Task: estimate the HSE06 result for RuFeK2O6 (R3m, rhombohedral) (-1.5% [0001] uniaxial strain, lateral dimensions fixed).
Answer: net spin moment 0.20 μB per atom

Q: What does PBEsol give for Pd9Fe2Zr (P4/mmm, tetragonal)?
A: The net spin moment is 0.71 μB per atom.

Task: estimate the PBEsol result for M-gadolinium orthoniobate (+2% [010] uniaxial strain, lateral dimensions fixed).
Answer: net spin moment 1.17 μB per atom

Task: estimate the HSE12 result for AlNi5Mn (P4/mmm, tetragonal) (remark: not the ground state; doubtful: it relaxed to a cell whose proportions differ from the given one's by over 8%).
Answer: net spin moment 0.32 μB per atom

Q: What does HSE06 give for In3Pu (P4/mmm, tetragonal) (under biaxial strain of +0.8% in the (001) plane) (remark: not the ground state)?
A: The net spin moment is 0.00 μB per atom.

Task: estimate the r²SCAN result for VIrSi (P-62m).
Answer: net spin moment 0.60 μB per atom

Q: What does AM05 give for Pt4IrCo (Cmmm, orthorhombic)?
A: The net spin moment is 0.50 μB per atom.

In the lab, Fe2B (CuAl2 type, I4/mcm) shows a saturation moment per atom of 1.27 μB.
Task: estimate the PBEsol result for Fe2B (I4/mcm) (spins parallel).
Answer: net spin moment 1.11 μB per atom

Q: What does PBEsol give for Ni6Fe5Mn (Cmmm, orthorhombic)?
A: The net spin moment is 1.56 μB per atom.

Task: estimate the HSE06 result for PdPtFe4 (F-43m, cubic) (parallel spins).
Answer: net spin moment 2.04 μB per atom

Task: estimate the MVS result for Cr3Fe (Cmcm) (-2.4% biaxial strain in the (001) plane, other dimensions held) (remark: doubtful).
Answer: net spin moment 0.66 μB per atom

Task: estimate the HISS result for NiPt5 (P4/mmm, tetragonal) (FM state) (remark: doubtful).
Answer: net spin moment 0.62 μB per atom

Experiment gives GdTaO4 (C2/c) a saturation moment per atom of 1.147 μB (powder, saturating magnetisation at 2 K and 9 T).
Q: What does PBEsol give for gadolinium orthotantalate (GdTaO4) (P2/c, monoclinic)?
A: The net spin moment is 1.17 μB per atom.

Task: estimate the PBEsol result for FeMn2Si (F-43m, cubic) (remark: doubtful).
Answer: net spin moment 0.51 μB per atom

Q: What does HSE06 give for Pt5Pd3Cr2 (Pm, monoclinic) (AFM, alternating (001) planes)?
A: The net spin moment is 0.04 μB per atom.

In the lab, PtCo (P4/mmm) shows a net moment of 1.2 μB/atom.
Task: estimate the r²SCAN result for fct PtCo.
Answer: net spin moment 1.21 μB per atom

Task: estimate the HSE06 result for GaCo6Mn5 (Cmmm, orthorhombic) (remark: doubtful: the cell isn't fully relaxed).
Answer: net spin moment 2.43 μB per atom

Q: What does r²SCAN give for MnFeSn (Pnma)?
A: The net spin moment is 2.12 μB per atom.

Task: estimate the r2SCANh result for MnCaBaO4 (I4mm, tetragonal) (+1.5% [001] uniaxial strain, lateral dimensions fixed).
Answer: net spin moment 0.00 μB per atom

Task: estimate the BEEF-vdW result for AlB2-type CrB2 (P6/mmm) (+1.5% biaxial strain in the (0001) plane).
Answer: net spin moment 0.49 μB per atom

Task: estimate the PBEsol result for RhIrFe6Ti8 (I4/mmm, tetragonal).
Answer: net spin moment 0.06 μB per atom

Q: What does OFR2 give for Ni7Fe2 (P-31m, trigonal)?
A: The net spin moment is 1.10 μB per atom.

Q: What does MVS give for ZnPd2Co (P4mm, tetragonal) (under biaxial strain of +1.5% in the (001) plane)?
A: The net spin moment is 0.50 μB per atom.

Task: estimate the HSE06 result for paramelaconite (Cu4O3) (+1.5% strain applied along the [100] axis).
Answer: net spin moment 0.29 μB per atom